Calculated properties

r²SCAN+D3(BJ) predicts that Bi6S2Te7 (C2/m, no. 12) has a conduction-band effective mass of 0.18 m0.
r²SCAN predicts that CuO (P6_3mc, no. 186) has a V/N of 11.2 A^3/atom. In experiments on CuO (C2/c), the volume is 10.11 Å³/atom (diffraction).
PBEsol predicts that MoNiH6 (R-3m, no. 166) has a lowest zone-center optical phonon frequency (negative if imaginary) of -271.7 1/cm.
WC gives VPd2Au (R-3m) a N(E) within ~0.2 eV of E_F of 0.912 states/eV per atom and a Fermi-surface average of v_F of 4.067 10⁵ m/s.